First-principles data

As measured, unstrained Ag3AuSe2 (I4132) has a volume of 20.52 Å³/atom (diffraction). We ran GGA-PBEsol on rhombohedral Ag3AuSe2 (R32) (+1% axial strain in the [11-20] direction) and found that its average volume per atom is 21.3 Å³ per atom.
When hexagonal ZrPdP (P-62m) is calculated with GGA-PBEsol, the average volume per atom is 15.6 Å³ per atom.
When cubic VCr (Pm-3m) is calculated with rSCAN, the average volume per atom is 12.2 Å³ per atom.
When Au2HgSiSe2Te2 (Fmm2) is calculated with DFT-LDA, the average volume per atom is 26.8 Å³ per atom.
When monoclinic Al4GeO8 (C2/m) is calculated with SevenNet-l3i5 (machine-learned potential), the average volume per atom is 10.2 Å³ per atom.
When tetragonal RbKMgH4 (I4mm) (at a pressure of 5 GPa) is calculated with r²SCAN, the average volume per atom is 14.1 Å³ per atom.
We ran vdW-DF2 on tetragonal MoGeSi (P4/mmm) and found that its average volume per atom is 15.7 Å³ per atom.
When rhombohedral HfPt2S6 (R-3) is calculated with optB86b-vdW, the average volume per atom is 20.2 Å³ per atom.
When Co2PtNiSi2 (P-4m2) is calculated with DFT-LDA, the average volume per atom is 12.5 Å³ per atom.
When Ga3AlP2Sb2 (R3m) (+2.4% uniaxial strain along [11-20]) is calculated with GGA-PBEsol, the average volume per atom is 24.6 Å³ per atom.
We ran rMS-RPBEl on monoclinic Li2YBiTe4 (P2/m) and found that its average volume per atom is 29.9 Å³ per atom.
In experiments on CuC4N2H4Cl2 (C2/m) at ambient pressure, the volume is 11.66 Å³/atom (293 K, diffraction). When monoclinic CuC4N2H4Cl2 (C2/m) (at a pressure of 3 GPa) is calculated with MACE-MPA-0+D3(BJ) (machine-learned potential), the average volume per atom is 10.6 Å³ per atom.